Computed values

* AlLiO2 [P41212]: r²SCAN0 ΘD 706 K; vs expt.: AlLiO2 (phase not stated): Debye temperature 676 K (calorimetric, low-temperature heat capacity)
* Ga3Fe [P42/mnm]: B3LYP ΘD 414 K; vs expt.: Debye temperature 382 K (single crystal, calorimetric, T^3 term of heat capacity below 3 K)
* CdI2-type HfTe2: PBE0 ΘD 135 K
* Y3Fe5O12 [Ia-3d]: HSE06+D3 ΘD 574 K; vs expt.: Debye temperature 562.4 K (garnet)